{"compound": "Ga3BP4", "space_group": "R3m", "method": "DFT-PBE", "formation energy [eV atom⁻¹]": -0.23}
{"compound": "ordered Sn0.5Ge0.5O2", "space_group": "I41md", "method": "DFT-PBE", "formation energy [eV atom⁻¹]": -1.58}
{"compound": "CrTe", "system": "(10-10) film, about 10 Å thick", "method": "r2SCAN+rVV10", "work function φ [eV]": 4.63}
{"compound": "Mg2SnSiN4", "space_group": "I-4", "method": "DFT-PBE", "C13 [GPa]": 122.1, "C33 [GPa]": 182.9, "C44 [GPa]": 122.3}
{"compound": "sinoite (Si2N2O)", "system": "neutral N vacancy, 30-atom cell, from the pure elements", "method": "MACE-MPA-0 (machine-learned potential)", "formation energy E_f [eV]": 4.78}
{"compound": "Nb", "system": "slab cut parallel to the (110) plane, about 12 Å thick, with Ta for the outermost Nb", "method": "DFT-PBEsol", "density of states N(E) averaged over approximately EF ± 0.2 eV [states/eV per atom]": 1.559}
{"compound": "AlCo2Si2", "space_group": "P-3m1", "method": "DFT-PBEsol", "density of states N(E) averaged over approximately EF ± 0.2 eV [states/eV per atom]": 0.289}
{"compound": "GeSi3", "space_group": "P3m1", "system": "neutral Ge interstitial, 36-atom cell", "method": "DFT (r2SCAN)", "remark": "doubtful", "total magnetic moment per cell [Bohr magnetons]": 0.250, "largest local spin magnetic moment μ_spin [Bohr magnetons]": 0.031}
{"compound": "Os2CsO6", "space_group": "I41/amd", "system": "Ba replacing Cs, 1 in 4", "method": "DFT (r2SCAN)", "density of states N(E) averaged over approximately EF ± 0.4 eV [states/eV per atom]": 0.549}
{"compound": "ScYSi3N4O3", "space_group": "Cmm2", "method": "DFT-PBEsol", "remark": "doubtful: the cell and its end members may not have kept one structure", "ΔH_mix relative to Y2Si3N4O3 (P-421m) and Sc2Si3N4O3 (P-421m) [meV per atom]": 3.397}
{"compound": "AlAg", "space_group": "P-6m2", "system": "(11-20) surface plane, 8.9 Å film", "method": "DFT (LDA)", "remark": "doubtful", "density of states N(E) averaged over approximately EF ± 0.2 eV [states/eV per atom]": 0.429}
{"compound": "NdLaH6", "space_group": "R-3m", "system": "Ba replacing Nd, 1 in 4", "method": "WC", "density of states N(E) averaged over approximately EF ± 0.4 eV [states/eV per atom]": 0.852, "degree of spin polarisation around EF [%]": 95.40, "total magnetic moment per cell [Bohr magnetons]": 8.941, "largest local spin magnetic moment μ_spin [Bohr magnetons]": 3.102}
{"compound": "wurtzite InSb", "system": "(11-20) surface plane, 9.2 Å film", "experiment": "InSb (F-43m): ionisation energy 4.8 eV (sum of gap and electron affinity)", "method": "HSE03", "ionization energy [eV]": 5.06}
{"compound": "Pd5CaSe", "space_group": "P4/mmm", "system": "In substituting for Ca, 1 in 4", "method": "DFT (r2SCAN)", "density of states N(E) averaged over approximately EF ± 0.4 eV [states/eV per atom]": 0.366}
{"compound": "zinc-blende GaN", "space_group": "F-43m", "experiment": "electron mass 0.15 m_e (zincblende, band edge)", "method": "DFT-PBEsol", "conduction-band effective mass [mₑ]": 0.16}
{"compound": "HgAs2O6", "space_group": "P-31m", "system": "(11-20) surface plane, 5.0 Å film", "method": "DFT-PBE", "mean NN distance [Å]": 1.809, "film thickness t from the outermost nuclear positions [Å]": 4.011, "shortest interatomic distance [Å]": 1.743}
{"compound": "Ag3Sb", "space_group": "Pmmn", "method": "DFT-PBE", "density of states N(E) averaged over approximately EF ± 0.4 eV [states/eV per atom]": 0.237}
{"compound": "thortveitite-type Cd2As2O7", "space_group": "C2/m", "system": "(110) surface, 5.6 Å film", "method": "PBE+D3", "calculated VBM–CBM gap [eV]": 1.90}
{"compound": "Au", "space_group": "Fm-3m", "system": "(001) surface, 4.1 Å film", "method": "DFT-PBE", "density of states N(E) averaged over approximately EF ± 0.2 eV [states/eV per atom]": 0.303}
{"compound": "GaCuS2", "space_group": "Pmn21", "system": "(100) surface plane, 5.7 Å film", "method": "DFT-PBE", "mean NN distance [Å]": 2.241, "film thickness t from the outermost nuclear positions [Å]": 4.337, "shortest interatomic distance [Å]": 2.185}
{"compound": "WIr3O8", "space_group": "P2/m", "method": "PET-OMat-S (machine-learned potential)", "G_VRH [GPa]": 91.41, "VRH-averaged elastic modulus E [GPa]": 244.9, "largest normal-mode wavenumber at the simulation cell's Brillouin-zone center [1/cm]": 732.7}
{"compound": "NbHfBa2O6", "space_group": "P4/mmm", "system": "neutral interstitial O, 30-atom cell, from the pure elements", "method": "SevenNet-l3i5 (machine-learned potential)", "formation energy E_f [eV]": -1.27}
{"compound": "montroydite (HgO)", "space_group": "Pnma", "experiment": "band gap 2.2 eV (at an unstated temperature)", "method": "HSE06@PBE", "calculated largest gap near EF [eV]": 2.377, "calculated HOMO-LUMO gap [eV]": 2.377}
{"compound": "ordered TiSe0.5S0.5", "space_group": "Pmm2", "system": "Br replacing S, under +1.2% of biaxial strain in the (010) plane ({11-20} on the underlying hexagonal axes), 1 in 8", "method": "DFT-PBE", "remark": "doubtful: it includes the strain energy of another functional's geometry", "ΔE_sub [eV]": 2.34}
{"compound": "ordered Al0.5Ga0.5Cl3", "space_group": "C2", "system": "2D slab, 2 layers", "method": "PBE0@PBE", "ionization energy [eV]": 9.25}
{"compound": "As2STe2", "space_group": "Cm", "system": "(010) surface plane, 5.9 Å film", "method": "DFT-PBEsol", "remark": "doubtful: the gap is so narrow that the bands may be crossed or inverted", "calculated VBM–CBM gap [eV]": 0.03}
{"compound": "TaCr2", "space_group": "P63/mmc", "method": "DFT (r2SCAN)", "density of states N(E) averaged over approximately EF ± 0.4 eV [states/eV per atom]": 0.832}
{"compound": "Sn3Se4S2", "system": "2D slab", "method": "r2SCAN+D3(BJ)", "ionization energy [eV]": 6.54}
{"compound": "TiGeO4", "space_group": "Cmmm", "system": "(010) surface plane, 9.8 Å film", "method": "DFT-PBE", "E_surf [J m-2]": 0.94}
{"compound": "Si10C8SnGe", "space_group": "P1", "method": "BLYP", "remark": "doubtful: it includes the strain energy of another functional's geometry", "formation energy [eV atom⁻¹]": 0.27}
{"compound": "Au2Ti", "space_group": "I4/mmm", "system": "(001) surface plane, 4.2 Å film", "method": "DFT-PBEsol", "density of states N(E) averaged over approximately EF ± 0.2 eV [states/eV per atom]": 1.258, "degree of spin polarisation around EF [%]": 32.56, "largest local spin magnetic moment μ_spin [Bohr magnetons]": 0.669}
{"compound": "YCu", "space_group": "Pm-3m", "system": "(110) surface, 9.8 Å film", "method": "MACE-MPA-0 (machine-learned potential)", "E_surf [J m-2]": 0.94}